RPA predicts that rhombohedral Sb2Te3 [R-3m] (on the r2SCAN+rVV10 structure) has an enthalpy of formation of -0.11 eV/atom. In experiments on it, the formation enthalpy is -0.117 eV/atom (rhombohedral, 298 K). DFT-HSE06 predicts that CsSbSe2 [P21/c] has an a-axis length of 7.966 angstrom, a b-axis length of 10.376 angstrom, a c-axis lattice parameter of 7.423 angstrom and a lattice parameter β of 101.76 degrees. RPBE predicts that theta-Fe4Al13 [C2/m] has an a-axis length of 15.536 angstrom, a b-axis length of 8.087 angstrom, a c-axis lattice parameter of 12.513 angstrom and a lattice parameter β of 107.69 degrees. Experimentally, it has a = 15.495, b = 8.084, c = 12.491 Å (monoclinic, powder XRD, on the paper's own axes). HSE06+D3 predicts that In2Ba2Se5 [Pbca] has a calculated minimum direct energy gap of 2.42 eV. BEEF-vdW gives scheelite-type MoCaO4 an enthalpy of formation of -2.60 eV/atom. In the lab, it shows a formation enthalpy of -2.6719 eV/atom (298 K). r²SCAN0 predicts that Sn2ZnNa2S6 [Fdd2] has a calculated minimum direct energy gap of 3.86 eV. In the lab, it shows a band gap of 2.71 eV (orthorhombic). DFT-r2SCAN gives B6O [R-3m] a cell volume per atom of 7.3 Å^3/atom. Measurements on it find a volume of 7.37 Å³/atom (diffraction). vdW-DF2 predicts that Pb5Ge3O11 [P3] has a C33 of 75.5 GPa, a C44 of 17.8 GPa and a C66 of 19.6 GPa. Measurements on it find a C33 of 93 GPa (298 K, ultrasonic pulse superposition), a C44 of 22.4 GPa (298 K, ultrasonic pulse superposition) and a C66 of 21.3 GPa (298 K, ultrasonic pulse superposition).